Calculated properties

DFT-r2SCAN predicts that TaTiSi [I4/mmm] has a cell volume per atom of 15.5 Å³/atom. PBEsol+D3 predicts that monoclinic MgZn₄Se₃Te₂ [Cm, #8] has an electron effective mass of 0.11 m_e. DFT-HSE06 predicts that orthorhombic In₄PSb₃ [Amm2, #38] has a theoretical band gap of 0.00 eV. DFT-PBEsol predicts that cubic PtPdCo₄ [F4̄3m, #216] has an elastic modulus C44 of 96.45 GPa, an ω_max(Γ) of the simulation cell of 392.8 cm-1, a highest spin magnetic moment among all atomic sites of 1.851 μB, a VRH Poisson's ratio of 0.339, a longitudinal sound speed in the polycrystalline material of 5.255 km s⁻¹ and a polycrystalline shear wave velocity of 2.596 km s⁻¹. DFT-r2SCAN gives monoclinic Ra₃Sr₃SO₅ [Cm, #8] an average electronic part of the relative permittivity of 3.954 and a directionally averaged long-wavelength refractive index of 1.988. PET-OMAD-S (machine-learned potential) predicts that trigonal Zr₃TiV₂C₆ [P3m1, #156] has a cell volume per atom of 10.8 Å³/atom. DFT-PBEsol gives orthorhombic Ba₂PtO₄ [Cmmm, #65] a Debye temperature from elastic constants of 284.8 K. DFT (LDA) gives Ta3N2 [R-3c] a density of states N(E) averaged over approximately E_F ± 0.2 eV of 0.449 states/eV per atom. DFT-PBEsol predicts that monoclinic yttrium sesquiselenide (Y₂Se₃) [C2/m, #12] (biaxial ε_∥ = -3%, (001) plane) has a cell volume per atom of 26.7 Å³/atom. MS1 gives tetragonal Pd₂Au [I4/mmm, #139] a theoretical band gap of 0.00 eV. HSE06+BSE predicts that orthorhombic monocalcium aluminate (CaAl₂O₄) [Cmcm, #63] has a 589 nm refractive index with excitonic contributions included of 1.853. Experiment gives CaAl2O4 (P21/c) a refractive index of 1.643 (at 589 nm, single value). r2SCAN+rVV10 gives monoclinic Ca₃Tl₃SeS₂Cl₃ [Cm, #8] a cell volume per atom of 28.1 Å³/atom. DFT-r2SCAN predicts that tetragonal Ba₁₀CaLa [I4/mmm, #139] (biaxial ε_∥ = +2%, (100) plane) has a theoretical band gap of 0.00 eV. DFT-r2SCAN predicts that tetragonal K₂Li₂SeTe [P4mm, #99] has a unit-cell parameter a of 4.659 Å, a c of 7.508 Å, a volumetric mass density of 3.043 g cm⁻³ and a ⟨d_NN⟩ of 2.943 Å. HSE03 predicts that SiSe2 [I-42d] (+3.6% biaxial strain in the (001) plane) has a theoretical band gap of 3.28 eV. Experimentally, unstrained SiSe2 (phase not stated) has a band gap of 2.4 eV. PET-OMat-S+D3(BJ) (machine-learned potential) gives sulvanite copper niobium sulfide [P4̄3m, #215] an orientation-averaged phonon thermal conductivity at 300 K of 6.606 W/mK and a mean phonon thermal conductivity κ_ph at 300 K, excluding phonon-isotope scattering of 6.683 W/mK. As measured, Cu3NbS4 (P-43m) has a thermal conductivity of 2.71 W/(m K) (polycrystal, 323 K, laser flash). DFT-HSE06 gives monoclinic AlB₂As₃ [Cm, #8] a theoretical band gap of 0.89 eV. r2SCAN+rVV10 predicts that ReTe2 [P-6m2] (remark: without LO-TO splitting) has a highest-frequency Γ mode without LO–TO splitting of 226 cm-1. DFT-PBEsol gives tetragonal WCuNi₂ [I4̄m2, #119] a bulk modulus of 254 GPa. DFT-HSE06 gives trigonal SnTaAsO₆ [P312, #149] (remark: without LO-TO splitting) a highest-frequency Γ mode without LO–TO splitting of 793 cm-1. DFT-PBEsol predicts that trigonal LaYCu₂Ga₂ [P3̄m1, #164] has a product of resistivity and electron mean free path in the ab plane of 17.16 10⁻¹⁶ Ω m², a (ρλ)_c of 15.09 10⁻¹⁶ Ω m², a VRH Poisson's ratio of 0.313, a longitudinal sound speed in the polycrystalline material of 4.330 km s⁻¹, a polycrystalline shear wave velocity of 2.258 km s⁻¹ and a Debye temperature from elastic constants of 277.0 K. DFT-HSE06 gives orthorhombic NbPd [Pmma, #51] (remark: without LO-TO splitting) a highest-frequency Γ mode without LO–TO splitting of 219 cm-1. BEEF-vdW gives monoclinic MgAs₂P₂ [P2₁/c, #14] a bulk modulus of 49 GPa. DFT-PBEsol predicts that NaLi3H4Se4 [C2] has an E_f of -0.62 eV atom⁻¹. DFT-r2SCAN gives triclinic Na₂InSbI₃Br₃ [P1, #1] an E_f of -1.09 eV atom⁻¹. DFT-HSE06 predicts that tetragonal Ir₃In₂Al [P4/mmm, #123] (biaxial ε_∥ = +3.6%, (001) plane) has a min. optical phonon freq. at Γ (imag. as negative) of 68.42 cm-1. SG4 predicts that monoclinic Cu₄Zr₂Se₃S₃ [Cm, #8] has an E_f of -0.81 eV atom⁻¹. DFT-r2SCAN predicts that orthorhombic Mg₃Y₆Cu₂Ni [Cmmm, #65] has a cell volume per atom of 24.1 Å³/atom. DFT (LDA) predicts that monoclinic SbAlB₂P₄ [Pm, #6] has a cell volume per atom of 16.1 Å³/atom. DD-RSH-CAM gives monoclinic In₄Al₃P₆Sb [Cm, #8] (strained +3% in shear between [001] and [010]) a theoretical direct band gap of 1.760 eV. MACE-MPA-0 (machine-learned potential) predicts that tetragonal Ir₂GaAl [P4/mmm, #123] has a min. optical phonon freq. at Γ (imag. as negative) of 88.40 cm-1. DFT-PBEsol predicts that trigonal Al₂BP₂As [P3m1, #156] has an elastic modulus C13 of 50.32 GPa, an elastic modulus C33 of 217.6 GPa, an elastic modulus C44 of 45.82 GPa, a VRH Poisson's ratio of 0.257, a Vickers hardness (empirical model) of 8.264 GPa and a longitudinal sound speed in the polycrystalline material of 7.395 km s⁻¹.